Formula	Symmetry	Case	Method	Volume [Å³ per atom]	experimental value
Fe2Pd3Pt3	#99	-1.5% biaxial strain in the (001) plane	EAM (force field)	13.7	-
rock-salt HfN	-	-	rev-vdW-DF2	11.5	volume = 11.53 Å³/atom (diffraction)
NbP2Ta	#44	-	SevenNet-l3i5 (machine-learned potential)	16.1	-
GeO6SiSn2	#146	-	GGA-PBEsol	14.2	-
LiAgIn2S4	I-4	-	PET-OMAD-S (machine-learned potential)	23.1	-
Al2Mo	#139	-	GGA-PBEsol	15.1	-
CoNi3Si8	#47	-	MACE-MPA-0 (machine-learned potential)	13.3	-
NiHI	P63/mmc	+1.5% uniaxial strain along [0001]	GGA-PBE	18.3	-
ilmenite-type AgO3Sb	-	-	MACE-MPA-0 (machine-learned potential)	14.3	AgO3Sb (Fd-3m): volume = 13.44 Å³/atom (298 K, diffraction)
Y2O3	P6/mmm	started as P321	GGA-PBEsol	18.2	Y2O3 (Ia-3): volume = 14.87 Å³/atom (diffraction)
NbTi3Si2Ge2	Pmmm	at 5 GPa	PET-OMat-S (machine-learned potential)	15.2	-
CdCs2O6Se2	#166	-	MACE-MPA-0 (machine-learned potential)	19.8	volume = 18.52 Å³/atom (298 K, diffraction)
GeMoSiZr	#47	at 3 GPa	r²SCAN	16.3	-
1T-TiTe2	P-3m1	-	PBE+D3(BJ)	25.2	volume = 26.76 Å³/atom (diffraction)
Cd6HgPbSe8	#6	-	LDA	28.7	-
BiCuInSn	#156	-	GGA-PBEsol	24.4	-
CoPd	#221	-	GGA-PBE	13.5	-
benitoite-type BaO9Si3Zr	-	-	PET-MAD-S 1.6+D3(BJ) (machine-learned potential)	14.2	-
Fe3Ni2	#123	+1.5% biaxial strain in the (100) plane	EAM (force field)	11.7	-
AlAsGa3Sb3	#38	-1.2% biaxial strain in the (001) plane	LDA	26.4	-
BaF6Pt	#148	-	SCAN	15.9	-
Sr2Zr2TeSe5	Amm2	-	MACE-MPA-0 (machine-learned potential)	30.5	-
La5N4Sb	#12	-	PET-OMat-S (machine-learned potential)	22.8	-
Mg2AsCl	R3m	+1.5% uniaxial strain along [0001]	GGA-PBE	27.7	-